SnBa3Cl2 (space group #71) by PET-OMat-S (machine-learned potential) → Voigt–Reuss–Hill shear modulus 10.04 GPa, aggregate Young's modulus Y (VRH) 25.45 GPa, Poisson's ratio (Voigt–Reuss–Hill average) 0.268, polycrystalline longitudinal sound velocity 2.741 km/s, transverse acoustic velocity vT in polycrystalline form 1.543 km/s, θD from elastic constants 150.1 K
Sn2HfGeO8 (space group #71), neutral germanium-on-tin antisite defect (Ge_Sn), periodic cell with 24 atoms by PBEsol → threshold energy for strong absorption (10 per micrometer) 3.682 eV, reflectivity at 589 nm 16.70 %, refractive index at a wavelength of 589 nm 2.377, Im(ñ) at 589 nm 0.100, refractive index at a wavelength of 193 nm 2.314, Im(ñ) at 193 nm 1.153
In5Se8 (space group #119), scandium atom occupying an indium lattice site (Sc_In) (6-fold site), 1 out of 10 by PBEsol (remark: doubtful: the average over energy may be far from the value at the Fermi level itself, and can even change the other way) → DOS near EF (about ±0.4 eV) 0.634 states/eV per atom
Fe2NbZrP2 (space group #31) by HISS → calculated bandgap 0.00 eV
Ba2Pt4Ga3Sb (space group C222), La substituting for Ba, 1 in 6 by PBEsol → substitution energy -0.72 eV
Y7Au2Te2 (space group Imm2), Ag substituting for Au, 1 in 6 by BLYP (remark: doubtful: it includes the strain energy of another functional's geometry) → substitution energy 1.38 eV
Ba4MgCuGe4O14 (space group P-4) by HSE06 → magnetic moment 0.04 μ_B/atom
BiSnAuAg4Sb (space group #24) by PBEsol → volume per atom 20.4 Å³/atom
As2O3, neutral missing oxygen atom (v_O) (site 1 of 3) in a sheet, periodic cell with 20 atoms by HSE12 → ionization potential (IP) 6.13 eV
HfY5P6 (010) surface (space group #12), film thickness 5.9 Å by HSE06 (remark: doubtful: it includes the strain energy of another functional's geometry) → γ_surf 1.63 J/m²
Rh2Sc7Se2 (010) surface (space group #44), film thickness 21.0 Å by HSE06 → work function φ 3.62 eV
Cd3MgTe4 (010) surface (space group #8), film thickness 9.2 Å by PET-MAD-S 1.6 (machine-learned potential) → γ_surf 0.27 J/m²
TiMo2 (space group P-3m1) by EAM (force field) (remark: without LO-TO splitting) → highest-frequency Γ mode without LO–TO splitting 279 cm^-1
BaSi2 (space group #191), potassium atom occupying a barium lattice site (K_Ba), 1 out of 12 by N12 → DOS near EF (about ±0.4 eV) 0.479 states/eV per atom
MgCa2TeS2 (space group #71) by DSH → median energy of optical transitions 7.163 eV
Tl2GeSe3 (space group P-1), V substituting for Ge, 1 in 6 by r²SCAN → substitution energy -1.27 eV
TaMo6 (space group R-3), Zr substituting for Ta, 1 in 5 by SevenNet-l3i5 (machine-learned potential) → substitution energy 0.50 eV
Rb4CsBr5 (010) surface (space group #71), film thickness 10.4 Å by SCAN+rVV10 (remark: doubtful: it includes the strain energy of another functional's geometry) → γ_surf 0.15 J/m²
alpha-TeO2 (space group #92) by r²SCAN → volume per atom 14.9 Å³/atom; vs expt.: volume 14.66 Å³/atom (diffraction)
Ga4PAs3 (space group P-4m2), neutral P vacancy, 32-atom cell by PBEsol (remark: doubtful) → net spin magnetic moment per cell 0.332 Bohr magnetons, highest spin magnetic moment among all atomic sites 0.033 Bohr magnetons
SiSn (space group #8), bismuth atom occupying a tin lattice site (Bi_Sn) (site 5 of 5), 1 out of 15 by vdW-DF-C09 (remark: doubtful: it includes the strain energy of another functional's geometry) → substitution energy 0.94 eV
Sb4S3SeTe2 (space group #160), iodine atom occupying a sulfur lattice site (I_S) (site 2 of 3), doped with 16.7% iodine by PBEsol+D3(BJ) (remark: doubtful) → net spin magnetic moment per cell 0.390 Bohr magnetons, highest spin magnetic moment among all atomic sites 0.054 Bohr magnetons
CsCrSe2 (space group R-3m), (11-20) surface, 7.7 Å film by PBEsol → conduction band minimum below the vacuum level 2.88 eV
TiZrSb2 (100) surface (space group #4), film thickness 11.0 Å by HSE06 → work function φ 4.08 eV